* SrCaO2 (space group P-3m1), P-3m1 order with 38% unlike pairs: DFT-HSE06 volume 15 Å3/atom
* orthorhombic Ir2Pb (space group #62): DFT-r2SCAN volume 17 Å3/atom
* Cd3Be5S4Se4 (space group P3m1), at 4 GPa: DFT-HSE06 volume 19 Å3/atom
* Pb4SnSe2Te3 (space group R3m), at 4 GPa: DFT-PBEsol volume 29 Å3/atom
* orthorhombic Cu2HgSnS2Se2 (space group #42): PET-OMat-S (machine-learned potential) volume 24 Å3/atom
* tetragonal UNiSb2 (space group #129): MS0 (remark: not the ground state) volume 21 Å3/atom
* Zr2Al3 (space group Cmcm): DFT-r2SCAN volume 19 Å3/atom
* cubic CdPo (space group #216): DFT-HSE06 volume 39 Å3/atom [expt.: volume = 37.01 Å³/atom (diffraction)]
* orthorhombic VAu2 (space group #63): DFT-PBEsol volume 16 Å3/atom [expt.: volume = 15.93 Å³/atom (diffraction)]
* RuCo2NiAl2 (space group P3m1): CHGNet 0.3.0 (machine-learned potential) volume 12 Å3/atom
* Cd5S4Se (space group I4/m), +2% uniaxial strain along [001]: DFT-PBEsol volume 20 Å3/atom
* Pt3Au7 (space group Amm2): PET-OMat-S (machine-learned potential) volume 17 Å3/atom
* WSi4C5 (space group P3m1): rMS-RPBEl volume 11 Å3/atom
* trigonal Zr3Se2Te4 (space group #164), -1.5% (0001) biaxial strain: r2SCAN+D3(BJ) volume 28 Å3/atom
* InAu2Sb (space group P4/mmm), -0.5% uniaxial strain along [100]: DFT-PBEsol volume 22 Å3/atom
* triclinic ordered CdGeP0.5As0.5Bi (space group #1), ordered, space group P1, 50% unlike pairs: DFT-r2SCAN volume 29 Å3/atom
* orthorhombic AgInTeS (space group #24), ε_[100] = -2%, uniaxial: DFT-r2SCAN volume 29 Å3/atom
* monoclinic CoPtNi6Si8 (space group #6), -1% (001) biaxial strain: PET-OMat-S (machine-learned potential) volume 12 Å3/atom
* tetragonal CaZr2Mo (space group #123): revTPSS volume 25 Å3/atom
* monoclinic In4N2PAs (space group #6): PET-MAD-S 1.6 (machine-learned potential) volume 21 Å3/atom
* quaternary Heusler CrFeCoGe: DFT-r2SCAN volume 11 Å3/atom
* monoclinic PbN3I (space group #11): PET-OMAD-S (machine-learned potential) volume 20 Å3/atom
* trigonal Sn6CO2 (space group #162): PET-MAD-S 1.6 (machine-learned potential) (remark: doubtful: it relaxed to a cell whose proportions differ from the given one's by over 8%) volume 20 Å3/atom
* Hf2Ni4ZnGa (space group P-3m1): DFT-PBEsol volume 14 Å3/atom